KGdTe2 (R-3m): calculated and measured properties

Volume: calculated: DFT (r2SCAN) 36.34 Å³/atom; SevenNet-0 (machine-learned potential) 37.16 Å³/atom; hybrid DFT (HSE06) 36.43 Å³/atom; r2SCAN+rVV10 35.51 Å³/atom; vdW-DF-cx+U 35.27 Å³/atom; SevenNet-0+D3(BJ) (machine-learned potential) 34.91 Å³/atom; DFT (PBE) 36.86 Å³/atom; CAM-B3LYP 36.77 Å³/atom; DFT (PBEsol) 34.87 Å³/atom; PET-OMat-S (machine-learned potential) 37.12 Å³/atom; MACE-MPA-0 (machine-learned potential) 37.02 Å³/atom | lab: 35.66 Å³/atom (diffraction)
Lattice constant c: calculated: DFT (PBEsol) 24.27 Å | lab: 24.433 Å (single crystal, single-crystal X-ray diffraction)
Lattice constant a: calculated: DFT (PBEsol) 4.462 Å | lab: 4.497 Å (single crystal, single-crystal X-ray diffraction)